crystal	symmetry	system	method	calculated E_gap [eV]	measured
La3In2Si	No. 164	-	r2SCAN+SOC	0.00	-
ScPtAu	No. 107	-	HISS	0.00	-
MgCN2	No. 166	+1% equibiaxial strain in (11-20), other strain components zero	HSE12s	5.15	-
Sr4SbBiO	No. 107	-	DFT (LDA)	0.91	-
NaInS2	No. 166	-	mTASK	3.24	band gap = 2.3 eV
Ba2La4SO7	No. 160	biaxially strained by +1.5% in the (0001) plane	DFT-HSE06	4.68	-
2H-TaS2	-	biaxially strained by -3% in the (0001) plane	HSE06+D3(BJ)	0.00	-
γ-TaNO	-	+2.4% equibiaxial strain in (100), other strain components zero	DD-r2SCANH	3.32	unstrained TaNO (C2/m): optical gap = 2.15 eV (roughly, at an unstated temperature)
CsMgBr3	No. 194	-	DFT-HSE06	5.25	-
CuSn3O4	Pmm2	-	DFT-r2SCAN	0.00	-
ordered W0.75Mo0.25C	No. 35	-	DFT-HSE06	0.00	-
YFe2Ga2C	No. 123	biaxially strained by +1.5% in the (001) plane	WC	0.00	-
YHfTiIr2	No. 22	-	DFT-PBEsol	0.00	-
TaNi5	No. 65	-	r2SCAN+rVV10	0.00	-
CaSc2SnO6	R3	on the lattice of CaY2SnO6	DD-r2SCANH	5.71	-
LaYMo2N6	No. 38	biaxially strained by -2.25% in the (010) plane	mBEEF	0.89	-
MgZn4Se2Te3	No. 119	-	DFT-HSE06	2.09	-
RbIF	I4/mmm	-	DFT-r2SCAN	1.70	-
NaPt2Se3	R-3m	-	DFT-HSE06	1.46	-
Ca3Mg2Al	No. 123	-	optB88-vdW	0.00	-
PdPtAgS3	C2/m	-	DFT-HSE06	1.13	-
TiRuO3	No. 148	-	B1WC	1.45	-
ordered GaSb0.5P0.5	No. 122	-	DFT-PBEsol	0.78	-
Cs2ZrI6	No. 225	-	DFT (LDA)	1.73	-